When a (100)-oriented tetragonal BaO2 surface (15.1 Å thick) is calculated with TASK (remark: doubtful: the result may have an error that comes from the set-up or the analysis), the calculated bandgap is 3.1 eV.

When Na3LiAu4Br8 [R-3m, No. 166] is calculated with HSE06, the calculated bandgap is 4.1 eV.

We ran BEEF-vdW on a slab cut parallel to the (0001) plane of Mg4PdZn2 (film thickness ~7 Å, plane indexed on the ordered lattice, Li replacing the outermost Mg atoms) and found that its calculated bandgap is 0.0 eV.

When a (100) film of Mg2Ag2In (about 8 Å thick (on the ordered crystal's own axes)) is calculated with HISS, the calculated bandgap is 0.0 eV.

We ran HSE06 on Y3MnAl3Ge2 [P-62m, No. 189] (remark: not the ground state) and found that its calculated bandgap is 0.0 eV.

We ran HSE06 on HfTiW2O8 [Cm, No. 8] and found that its calculated bandgap is 0.0 eV.

When a (001)-oriented Ca5Pd2 surface [C2/c, No. 15] (11.3 Å thick) is calculated with HSE06, the calculated bandgap is 0.0 eV.

When TbPdIn [P-62m] is calculated with HISS, the calculated bandgap is 0.0 eV.

When a (11-20)-oriented InGa3AsSb3 surface [R3m, No. 160] (8.6 Å thick) is calculated with HSE06, the calculated bandgap is 1.3 eV.

In experiments on bulk AuGa2 (CaF2 type, Fm-3m), the band gap is 0 eV (a metal, no gap). We ran PBEsol on a (111)-oriented fluorite-type AuGa2 surface (10.5 Å thick) and found that its calculated bandgap is 0.0 eV.

We ran LDA (VWN) on a sheet of 1T-TiSSe [P3m1] (3 layers) and found that its calculated bandgap is 0.0 eV.

We ran HSE06 on Cu3In2 [P-3m1] and found that its calculated bandgap is 0.0 eV.

Experimentally, Ge0.8Si0.2 (diamond, random alloy, Fd-3m) has a band gap of 0.85 eV (300 K). We ran rev-vdW-DF2 on Ge4Si [C2/m, No. 12] and found that its calculated bandgap is 0.3 eV.

We ran r²SCAN on a (111)-oriented Cs2PoI6 surface [Fm-3m, No. 225] (13.5 Å thick) and found that its calculated bandgap is 2.0 eV.

When a (11-20)-oriented CrTiSiN surface [R3m, No. 160] (8.7 Å thick) is calculated with GAM, the calculated bandgap is 0.0 eV.

When a (11-20)-oriented RuTlTeO6 surface [P312, No. 149] (5.3 Å thick) is calculated with HSE06 (remark: doubtful), the calculated bandgap is 0.9 eV.